Computed values

crystal & space group & system & method & remark & result & lab value \\
\hline
Li2VAlO4 & Pmmn & (100) surface, 10.1 Å film & PBEsol & - & mean distance to the nearest neighbour 1.853 Å; distance between the film's outermost nuclei 8.360 Å; shortest distance between two atoms 1.762 Å & - \\
Sb2TeSe & P3m1 & P substituting for Te (site 2 of 3), 1 in 9 & PBE+D3(BJ) & - & lattice constant a 4.160 Å; lattice constant c 22.62 Å; mean distance from the doped site to its 3 nearest neighbours 2.645 Å; change in volume per atom -1.654 % & - \\
Co$_{3}$Fe$_{2}$Pt & Pmm2, no. 25 & - & PW91 & - & net moment 1.77 μB per atom & - \\
rock-salt LuSe & Fm-3m & - & PBE & - & volume 22.4 Å³ per atom & volume = 21.67 Å³/atom (diffraction) \\
NiSb$_{2}$Te$_{4}$ & R-3m, no. 166 & - & rev-vdW-DF2 & - & energy of formation -0.07 eV per atom & - \\
MgV$_{2}$O$_{6}$ & C2/m, no. 12 & neutral Mg antisite on the vanadium site, 27-atom simulation cell & TPSS & - & net spin moment of the cell 1 μB; largest spin moment on one atom 0.397 μB & - \\
Al$_{2}$InF$_{9}$ & P-3m1, no. 164 & - & PBEsol & - & energy of formation -3.20 eV per atom & - \\
Bi$_{2}$Te$_{3}$ & R-3m, no. 166 & neutral Te vacancy (3-fold site), tellurium-rich, 35 atoms/cell & SevenNet-0+D3(BJ) (machine-learned potential) & - & defect formation energy 1.30 eV & - \\
GaAl4As4P & I-4 & - & PBEsol & - & hole mass (harmonic mean over directions) 0.231 m_e; energy of mixing from GaAl4As5 and GaAl4P5 in the I-4 structure 0.044 meV/atom & - \\
AgAsO2 & C2 & (001) surface, 18.9 Å film & PBE & doubtful: it includes the strain energy of another functional's geometry & surface energy 0.32 J/m² & - \\
PtNiSi$_{2}$ & P4mm, no. 99 & - & WC & - & density of states within about 0.2 eV of the Fermi level 0.249 states/eV per atom; mean Fermi velocity 5.821 10⁵ m/s & - \\
Ta$_{3}$CN$_{2}$ & Amm2, no. 38 & (010) facet, 4.5 Å thick film & WC & doubtful: it includes the strain energy of another functional's geometry & surface energy 3.90 J/m² & - \\
B20 NiSi & P213 & (001) surface, 4.5 Å film & SevenNet-0 (machine-learned potential) & - & surface energy 0.74 J/m² & - \\
Cd4S2TeSe & Pm & - & PBE & - & volume 29.4 Å³ per atom & - \\
Ba2CaMoO6 & Fm-3m & (110) surface, 6.0 Å film & r²SCAN & - & calculated smallest direct gap 2.987 eV & - \\
SiGeO$_{4}$ & P6$_{3}$mc, no. 186 & - & PBE & - & energy of formation -2.12 eV per atom & - \\
Cr$_{2}$I$_{3}$Br$_{3}$ & - & 2D sheet & PBE & - & calculated band gap 1.34 eV & - \\
orthorhombic PtSi & - & (100) facet, 8.4 Å thick film & PBE & - & density of states within about 0.2 eV of the Fermi level 0.358 states/eV per atom & - \\
CoPd & C2/m, no. 12 & (100) facet, 17.4 Å thick film & PET-OMat-S (machine-learned potential) & - & surface energy 1.52 J/m² & - \\
HfTi$_{2}$N$_{3}$ & I4/mmm, no. 139 & (110) facet, 8.7 Å thick film & WC & - & density of states within about 0.2 eV of the Fermi level 0.462 states/eV per atom & - \\
YSc$_{2}$N$_{3}$ & Immm, no. 71 & (010) facet, 6.9 Å thick film & PBEsol & doubtful: the gap is so narrow that the bands may be crossed or inverted & calculated smallest direct gap 0.086 eV & - \\
Au$_{2}$CuSn$_{3}$ & P-6m2, no. 187 & - & MACE-MPA-0 (machine-learned potential) & - & energy of formation -0.13 eV per atom & - \\
Zn$_{3}$STe$_{2}$ & I-4m2, no. 119 & (100) facet, 4.2 Å thick film & PBE & - & calculated smallest direct gap 1.784 eV & - \\
LiNbO3-type ZnTiO$_{3}$ & - & (11-20) facet, 10.3 Å thick film & PBE & - & calculated smallest direct gap 2.155 eV & bulk ZnTiO3 (R-3): band gap = 3.06 eV \\